We ran hybrid DFT (HSE06) on Al4CoMnO8 (F-43m, No. 216) (remark: not the ground state) and found that its computed E_gap is 4.37 eV.
When triclinic silver dimolybdate (under biaxial strain of -1% in the (100) plane) is calculated with r2SCAN-L, the computed E_gap is 2.13 eV. In experiments on unstrained Ag2Mo2O7 (P-1), the band gap is 2.63 eV (diffuse reflectance).
We ran PBEsol+DMFT on Ni2LuMgP2 (P-3m1, No. 164) and found that its computed E_gap is 0.00 eV.
When Li2Ba2AsBi (P-6m2, No. 187) is calculated with hybrid DFT (HSE06), the computed E_gap is 1.20 eV.